Computed values

Task: estimate the HSE06 result for hexagonal MoSeS (No. 187).
Answer: calculated E_gap 1.00 eV
Experimentally, MoSeS (Janus 1H monolayer, P3m1) has an optical gap of 1.75 eV (monolayer, 77 K, photoluminescence).

Task: estimate the r2SCAN+rVV10 result for KLa2Te3 (Immm).
Answer: mass density 5.43 g/cm3, E_hull (compound itself excluded from the hull) 33 meV/atom, energy of cohesion 4.56 eV atom⁻¹ and DOS at the Fermi level 0.44 per eV per atom

Q: What does r2SCAN give for cubic Ag2Pt2O7 (No. 227)?
A: The atomic volume is 11.6 Å³/atom.

Q: What does r2SCAN+rVV10 give for orthorhombic ZnBeSe2 (No. 31)?
A: The heat of formation is -0.85 eV atom⁻¹.

Q: What does r2SCAN give for a (001)-oriented surface of orthorhombic Hf3NiPt2 (No. 63) (spin polarisation off)?
A: The work function φ is 4.21 eV.

Task: estimate the r2SCAN result for BaGdCo3B3F (P4/nmm) (remark: the magnetic order is undecided).
Answer: net magnetic moment μ 0.79 μ_B/atom

Task: estimate the r2SCAN result for CuAlO2 (P63/mmc).
Answer: compression modulus 188 GPa
As measured, CuAlO2 (R-3m) has a bulk modulus of 200 GPa (high-pressure X-ray diffraction).

Q: What does r2SCAN give for tetragonal Hf2Pd2In (No. 136) (spin polarisation off)?
A: The atomic volume is 18.9 Å³/atom.